First-principles data

compound; space group; measured; functional; remark; average volume per atom [Å³ per atom]
La5Si3; I4/mcm; volume 28.05 Å³/atom (diffraction); AM05; -; 26.6
SiS2-type beryllium bromide; -; volume 26.77 Å³/atom (diffraction); revTPSS; it relaxed far from the starting structure; 43.0
orthorhombic germanium selenide; -; volume 22.91 Å³/atom (diffraction); PET-OMat (a learned potential that was trained on PBE), at its own relaxed structure and not DFT's; -; 24.8
AsSeI; P21/c; volume 30.09 Å³/atom (diffraction); revTPSS; -; 30.5
ZrCl3; P63/mcm; ZrCl3 (C2/m): volume 40.84 Å³/atom (diffraction); HSE06+D3; -; 25.6
hcp Mg; P63/mmc; volume 23.24 Å³/atom (diffraction); PBE0; -; 22.7
Ti2GeC MAX phase; -; -; SCAN; -; 13.2
C15 PrPt2; -; volume 19.09 Å³/atom (diffraction); BLYP; -; 21.2